Calculated properties

PBEsol gives TaWCN in Pmm2, no. 25 a N(E) within ~0.2 eV of E_F of 0.088 states/eV per atom.
In the lab, Co (Fm-3m) shows a Young's modulus of 199.7 GPa (β (fcc), 298 K) and a C11 of 225 GPa (298 K). In the lab, Co (P63/mmc) shows a shear modulus of 76.5 GPa. PBE+rVV10L gives β-Co a N(E) within ~0.2 eV of E_F of 1.178 states/eV per atom, a mean Fermi speed of 3.703 10⁵ m/s, an electron spin polarization in an energy window around E_F of -74.27 %, a Hill shear modulus of 105.7 GPa, a VRH Young's modulus of 273.6 GPa and an elastic modulus C11 of 303.4 GPa.